Simulation summary

* orthorhombic perovskite SrSnO3 (Pnma, orthorhombic), (001) face, 8.7 Å thick film: DFT-PBE surface energy σ 1.08 J/m^2
* CdHgI4 (P-4m2, tetragonal), I-site Te (Te(I)) (next to 2 Cd), 1 out of 16: PBE+D4 total magnetic moment per cell 1.006 μ_B, maximum local spin moment 0.395 μ_B
* In5N2P3 (Imm2), (100) surface, 3.9 Å film: PET-OMAD-S (machine-learned potential) surface energy σ 0.61 J/m^2
* sapphire (Al2O3), O-site N (N(O)), 1 out of 24: DFT-PBEsol unit-cell parameter a 4.788 angstrom, length of lattice vector c 13.04 angstrom, average nearest-neighbor distance at the 4-coordinate dopant site 1.953 angstrom, relative change in mean atomic volume 0.645 %
* GeSb2Se2Te2 (R-3m, rhombohedral), (10-11) face, 11.0 Å thick film: PET-OMAD-S (machine-learned potential) surface energy σ 0.26 J/m^2
* CoAuAl3 (P3m1, trigonal): EAM (force field) (remark: without LO-TO splitting) ω_max(Γ) 306 cm⁻¹
* Hf2Zr2S5Se3 (Cm), sheet, 2 layers: DFT-r2SCAN calculated min. direct gap 0.911 eV
* ZnAs (Pbca), (001) surface, 7.6 Å film: DFT-r2SCAN calculated band gap 1.13 eV [experiment: bulk ZnAs (Pbca): band gap = 0.9 eV (diffuse reflectance)]
* Zn2SSe (P3m1, trigonal), neutral Zn monovacancy (V(Zn)) (site 6 of 6), 36 atoms/cell: r2SCAN0 (remark: doubtful: the moment doesn't fit the electron count, so bands are partly filled on this k-mesh) calculated widest band gap in the vicinity of the Fermi level 2.196 eV, calculated energy gap between occupied and unoccupied states 0.000 eV, total magnetic moment per cell 0.999 μ_B, maximum local spin moment 0.156 μ_B
* IrGe (Pnma, orthorhombic), (001) face, 6.3 Å thick film: rev-vdW-DF2 surface energy σ 1.65 J/m^2
* CaCN2 (R-3m, rhombohedral), neutral C monovacancy (V(C)), 52-atom supercell, referenced to the pure elements: DFT-r2SCAN defect formation enthalpy ΔH_f 3.47 eV
* HfSnS3Se (P3m1), neutral Se-on-Sn antisite, 24-atom cell: rVV10 average displacement of first-nearest-neighbor atoms away from the defect site -0.014 angstrom, maximum host-atom displacement 0.017 angstrom
* 2H-SnS2: PBE+D3(BJ) hole effective mass m_h* harmonically averaged over directions 0.719 m_e
* WMoS3Se (P3m1, trigonal), neutral W monovacancy (V(W)), 24-atom supercell, referenced to the pure elements: PET-OMat-S+D3(BJ) (machine-learned potential) defect formation enthalpy ΔH_f 6.23 eV
* Al2AsSb (P3m1), neutral As interstitial, 36-atom cell, from the pure elements: PBE+D4 (remark: doubtful: it includes the strain energy of another functional's geometry) defect formation enthalpy ΔH_f 1.94 eV
* BiSbTe3 (R3m, rhombohedral), 2D sheet, layer count 2: HSE06@PBE (remark: doubtful) valence band maximum below the vacuum level 4.81 eV